PdNa2S2 (#71) by PBEsol => shear sound speed (polycrystalline) 1.954 km/s, θD from the mean sound velocity 243.1 K
TiVGe (Pmm2) by PBEsol => shear sound speed (polycrystalline) 2.658 km/s, θD from the mean sound velocity 364.6 K
W2Mn3CoGa2 (I4mm) by r2SCAN => shear sound speed (polycrystalline) 3.229 km/s, θD from the mean sound velocity 460.8 K
KTlCu2Br4 (I222) by HSE06 => shear sound speed (polycrystalline) 0.979 km/s, θD from the mean sound velocity 101.9 K
CrPbF6 (#166) by PBEsol => shear sound speed (polycrystalline) 1.748 km/s, θD from the mean sound velocity 251.7 K
NbRuPdCu (Pmmm) by HSE06 => shear sound speed (polycrystalline) 3.050 km/s, θD from the mean sound velocity 419.5 K
Pt5PdTa4 (#38) by MACE-MPA-0 (machine-learned potential) => shear sound speed (polycrystalline) 2.026 km/s, θD from the mean sound velocity 267.4 K
Cu2Si (#71) by PBEsol => shear sound speed (polycrystalline) 2.642 km/s, θD from the mean sound velocity 387.6 K
Ca6SSe3Te2 (#12) by PBEsol => shear sound speed (polycrystalline) 2.826 km/s, θD from the mean sound velocity 311.7 K
TiSiO4 (#30) by HSE06 => shear sound speed (polycrystalline) 5.470 km/s, θD from the mean sound velocity 881.1 K
Cu3Pt (#139) by r2SCAN => shear sound speed (polycrystalline) 2.182 km/s, θD from the mean sound velocity 314.6 K
Ra2Ba4As3I3 (#2) by PET-MAD-S 1.6 (machine-learned potential) => shear sound speed (polycrystalline) 1.450 km/s, θD from the mean sound velocity 137.1 K
ordered Ga0.5Al0.5P0.5Sb0.5 (#25) by PBEsol => shear sound speed (polycrystalline) 2.954 km/s, θD from the mean sound velocity 337.5 K
ordered Mg0.25Cd0.25Zn0.5Te0.25S0.75 (#8) by PET-OMAD-S (machine-learned potential) => shear sound speed (polycrystalline) 2.235 km/s, θD from the mean sound velocity 260.8 K
L12 Al3Ti (#221) by r2SCAN => shear sound speed (polycrystalline) 4.797 km/s, θD from the mean sound velocity 634.4 K; vs measured: Al3Ti (I4/mmm): Debye temperature = 681 K (single crystal, 295 K, from elastic constants, ultrasonic velocities)
CdZn5MgS7 (#8) by PBEsol => shear sound speed (polycrystalline) 2.660 km/s, θD from the mean sound velocity 325.1 K
Mo3CP2 (#155) by PET-OMAD-S (machine-learned potential) => shear sound speed (polycrystalline) 4.148 km/s, θD from the mean sound velocity 587.6 K
ordered Sr0.5Ba0.5Al (#38) by HSE06 => shear sound speed (polycrystalline) 1.967 km/s, θD from the mean sound velocity 196.7 K
PtCs2S2 (#71) by HSE12s+SOC => shear sound speed (polycrystalline) 1.690 km/s, θD from the mean sound velocity 182.5 K
VCu2LiS3Se (#8) by MACE-MPA-0 (machine-learned potential) => shear sound speed (polycrystalline) 2.072 km/s, θD from the mean sound velocity 242.3 K
Cs2Rb2Br3I (Cmmm) by PET-OMAD-S (machine-learned potential) => shear sound speed (polycrystalline) 1.208 km/s, θD from the mean sound velocity 112.6 K
AgCsO2 (#15) by LDA => shear sound speed (polycrystalline) 1.525 km/s, θD from the mean sound velocity 181.0 K
TiGaAl3O8 (#8) by PBEsol => shear sound speed (polycrystalline) 4.722 km/s, θD from the mean sound velocity 715.4 K
ZnAu2SiS2Se2 (#5) by PBEsol => shear sound speed (polycrystalline) 1.668 km/s, θD from the mean sound velocity 200.2 K
AgLi2PSe2S2 (#42) by SevenNet-0 (machine-learned potential) => shear sound speed (polycrystalline) 1.483 km/s, θD from the mean sound velocity 176.4 K
Ga2AgCuO4 (#10) by PBEsol => shear sound speed (polycrystalline) 2.844 km/s, θD from the mean sound velocity 422.3 K
CdAgLiSiSe3Te (#1) by PBEsol => shear sound speed (polycrystalline) 1.709 km/s, θD from the mean sound velocity 194.3 K
Al2GaSbAs2 (#44) by PBEsol => shear sound speed (polycrystalline) 2.868 km/s, θD from the mean sound velocity 325.7 K
Co2SnPb3 (Fmm2) by LDA => shear sound speed (polycrystalline) 1.883 km/s, θD from the mean sound velocity 235.7 K
Zn3SeTe2 (#25) by PBEsol => shear sound speed (polycrystalline) 2.121 km/s, θD from the mean sound velocity 238.1 K
CdZn3Mg2Se4Te2 (#1) by PET-OMAD-S (machine-learned potential) => shear sound speed (polycrystalline) 1.933 km/s, θD from the mean sound velocity 216.7 K
ordered Rh2Al0.5Ga0.5Si2 (#12) by PET-MAD-S 1.6 (machine-learned potential) => shear sound speed (polycrystalline) 3.003 km/s, θD from the mean sound velocity 412.0 K